Simulation summary

With SevenNet-0 (machine-learned potential), we obtain for Ba$_{4}$KSb$_{3}$O in I4/mcm, #140 a bulk modulus of 19 GPa.

With PET-OMAD-S+D3(BJ) (machine-learned potential), we obtain for ordered Sc$_{0.25}$Ga$_{0.5}$Al$_{0.25}$N in Pm, #6 a bulk modulus of 178 GPa.

Calculations on LuLaMgGe$_{2}$ in Cmmm, #65 with SevenNet-l3i5 (machine-learned potential) yield a bulk modulus of 68 GPa.

With SevenNet-l3i5 (machine-learned potential), we obtain for ZrGeO$_{4}$ in P2$_{1}$, #4 (remark: doubtful) a bulk modulus of 180 GPa. In the lab, ZrGeO4 (I41/a) shows a bulk modulus of 238 GPa.

With MACE-MPA-0 (machine-learned potential), we obtain for Ru$_{3}$VZr$_{2}$Si$_{3}$ in Amm2, #38 a bulk modulus of 206 GPa.

With SevenNet-l3i5 (machine-learned potential), we obtain for NbTiHfN$_{3}$ in P3m1, #156 a bulk modulus of 239 GPa.

Calculations on Al2Sc5N7 in I-4m2 with MACE-MPA-0 (machine-learned potential) yield a bulk modulus of 153 GPa.

With PET-OMat-S (machine-learned potential), we obtain for InAg$_{2}$Au$_{2}$ in P3m1, #156 a bulk modulus of 81 GPa.

Calculations on As$_{4}$O$_{3}$S$_{3}$ in C2, #5 with PBE+D3(BJ) yield a bulk modulus of 18 GPa.

Calculations on CsYHf2O6 in P4/mmm with PET-OMat-S (machine-learned potential) yield a bulk modulus of 161 GPa.

With DFT (PBE), we obtain for Y$_{2}$ScLaO$_{6}$ in R3, #146 a bulk modulus of 134 GPa.

With r2SCAN meta-GGA, we obtain for In$_{3}$La in Pm-3m, #221 a bulk modulus of 55 GPa.

Calculations on SnAl$_{3}$Ni$_{4}$ in Im-3m, #229 with PET-OMat-S (machine-learned potential) yield a bulk modulus of 149 GPa.

With PET-OMat-S (machine-learned potential), we obtain for NiPt$_{2}$Co$_{6}$Fe$_{5}$ in P4mm, #99 a bulk modulus of 183 GPa.

Calculations on TiSiO$_{4}$ in I-4, #82 with rigid-ion Morse (force field) yield a bulk modulus of 109 GPa.

Calculations on CoFeMn$_{2}$ in P4/mmm, #123 with MEAM (force field) yield a bulk modulus of 166 GPa.

With PET-OMat-S (machine-learned potential), we obtain for TaSiC$_{2}$ in R3m, #160 a bulk modulus of 193 GPa.

Calculations on WMoO6 in P21 with SevenNet-0 (machine-learned potential) yield a bulk modulus of 51 GPa.

Calculations on Ag2InGaTe4 in Fmm2 with DFT-LDA yield a bulk modulus of 52 GPa.

Calculations on β-HgS in F-43m with DFT-LDA yield a bulk modulus of 67 GPa. In experiments on HgS (cinnabar, P3121), the bulk modulus is 19.4 GPa (powder, compressibility data).

Calculations on Hf2SnSe6 in Immm with SevenNet-0 (machine-learned potential) (remark: doubtful: it relaxed to a cell whose proportions differ from the given one's by over 8%) yield a bulk modulus of 80 GPa.

Calculations on ordered ZnS$_{0.75}$Te$_{0.25}$ in Cm, #8 with MACE-MPA-0 (machine-learned potential) yield a bulk modulus of 59 GPa.

With PET-OMat-S (machine-learned potential), we obtain for LuSc$_{3}$N in Pm-3m, #221 a bulk modulus of 75 GPa.

With DFT (PBEsol), we obtain for B3 BeTe a bulk modulus of 60 GPa. In the lab, it shows a bulk modulus of 66.8 GPa.

Calculations on Fe in Fm-3m with EAM (force field) yield a bulk modulus of 52 GPa. Experimentally, Fe (Im-3m) has a bulk modulus of 170 GPa (isothermal).

With r²SCAN+rVV10, we obtain for Ti in Fm-3m, #225 a bulk modulus of 116 GPa. In the lab, Ti (P63/mmc) shows a bulk modulus of 106 GPa (298 K).

Calculations on wurtzite GaP in P6$_{3}$mc, #186 (cell parameters taken from AlP) with PET-MAD-S 1.6 (machine-learned potential) yield a bulk modulus of 74 GPa. In the lab, unstrained GaP (cubic, F-43m) shows a bulk modulus of 89 GPa.

With MACE-MPA-0 (machine-learned potential), we obtain for Fe6PtAu in P4/mmm a bulk modulus of 160 GPa.

Calculations on ordered ScSe$_{0.75}$S$_{0.25}$ in Pm-3m, #221 with DFT (PBE) yield a bulk modulus of 86 GPa.

Calculations on B2 CdSc with SevenNet-0 (machine-learned potential) yield a bulk modulus of 64 GPa.

Calculations on MoCr$_{3}$As$_{4}$ in P2/m, #10 with MACE-MPA-0 (machine-learned potential) (remark: doubtful: it relaxed to a cell whose proportions differ from the given one's by over 8%) yield a bulk modulus of 96 GPa.

Calculations on Pd2InSn in P4/mmm with PET-OMat-S (machine-learned potential) yield a bulk modulus of 100 GPa.